| formula | space group | system | experimental value | theory | remark | calculated Eg [eV] |
|---|---|---|---|---|---|---|
| LaCo2SiP | I4mm | (1 0 0) face, 3.9 Å slab | - | PBEsol | - | 0.00 |
| Pt4Ag | R-3m | (10-11) face, 7.2 Å slab | - | PBEsol | - | 0.00 |
| Co4InO8 | F-43m | (001) surface, 4.1 Å film | - | PBEsol+DMFT | - | 0.00 |
| Cs2NiH4 | I4/mmm | (1 0 0) face, 9.1 Å slab | - | HSEsol | - | 2.59 |
| KPtO6I | P312 | (11-20) face, 5.2 Å slab | - | PBEsol | - | 0.99 |
| Ta5W4 | I4/mmm | - | - | HISS | - | 0.00 |
| CrN2 | P-6m2 | (11-20) face, 9.4 Å slab | - | PBEsol+DMFT | - | 0.00 |
| Mn3Ga | P63/mmc | (10-10) surface, 8.8 Å film | bulk Mn3Ga (tetragonal DO22, I4/mmm): band gap 0 eV (a metal, no gap) | HSE12s | not the ground state | 0.00 |
| CaAlAsO | P63mc | (11-20) surface, 9.7 Å film | - | sX-LDA | - | 2.43 |
| MoVS4 | Cm | two-dimensional structure, 1 monolayer | - | SCAN+rVV10 | - | 0.00 |
| Ba3SiO | Pnma | (0 0 1) face, 14.8 Å slab | bulk Ba3SiO (orthorhombic inverse perovskite, Pnma): band gap 0.62 eV (ceramic, 300 K, diffuse reflectance) | HISS | - | 0.46 |
| Sc4SiPS2 | I-4m2 | (1 0 0) face, 5.2 Å slab | - | HSE06 | - | 0.00 |
| Pd4Au3Al | I4/mmm | - | - | r2SCAN+D3(BJ) | - | 0.00 |
| Sn2BO3Cl | P321 | - | - | PBEsol | - | 2.73 |
| RuPt5Ag4Cu4 | P1 | - | - | HSE06 | - | 0.00 |
| RbCl3 | P-1 | (1 0 0) face, 16.5 Å slab | - | HSE06 | - | 3.81 |
| wurtzite InAs | P63mc | - | InAs (wurtzite, P63mc): band gap 0.44 eV (nanostructure, 300 K, polarized photocurrent spectroscopy) | HISS | - | 0.84 |
| InGa3PSb3 | Amm2 | - | - | HSE06 | - | 0.63 |
| Cs2Cd2SPo2 | C2/m | (0 1 0) face, 7.1 Å slab | - | HSE06 | - | 2.09 |
| orthorhombic V2O5 | Pmmn | (1 0 0) face, 3.5 Å slab | bulk V2O5 (Pmmn): band gap 2.1 eV | r²SCAN | - | 2.82 |
| Sn2GeSe3 | P3m1 | (11-20) face, 8.2 Å slab | - | r²SCAN | - | 1.00 |
| ScNbO4 | C2/c | (0 1 0) face, 10.5 Å slab | bulk ScNbO4 (monoclinic wolframite-type, P2/c): band gap 4.8 eV (powder, UV-vis diffuse reflectance) | r²SCAN | doubtful: the cells may differ in a second way, such as a distortion that only some of them made, so their differences needn't come from the stated change | 3.85 |
| Y2IrGe | - | (010) thin film, thickness ≈ 8 Å, indices referred to the ordered cell, Rh substituted for the outermost Ir | - | HSE06 | - | 0.00 |
| Hf4Ru5Sn | P4/mmm | (1 1 0) face, 9.1 Å slab | - | HSE06 | - | 0.00 |
| La3Pd3Ge | - | (010) thin film, thickness ≈ 9 Å, indices referred to the ordered cell, Lu substituted for the outermost La | - | HSE06 | - | 0.00 |
| InP | - | (100) thin film, ~14 Å thick, outermost P replaced by As | - | HISS | - | 1.88 |
| Sr3Rh4Zn2 | - | (001) film, about 8 Å thick (on the ordered crystal's own axes), with Pt for the outermost Rh | - | HSE06 | - | 0.00 |
| TiMoWO9 | P4mm | - | - | HISS | - | 0.00 |
| ThAsS | P4/nmm | (1 0 0) face, 6.0 Å slab | - | r2SCAN+SOC | - | 0.00 |
| TaNbW4 | P-1 | - | - | AM05 | - | 0.00 |
| LaN2 | Fm-3m | (110) surface, 8.1 Å film | - | r²SCAN | - | 0.00 |
| Hf3Cu4Ge2 | P-62m | - | - | HSE06 | - | 0.00 |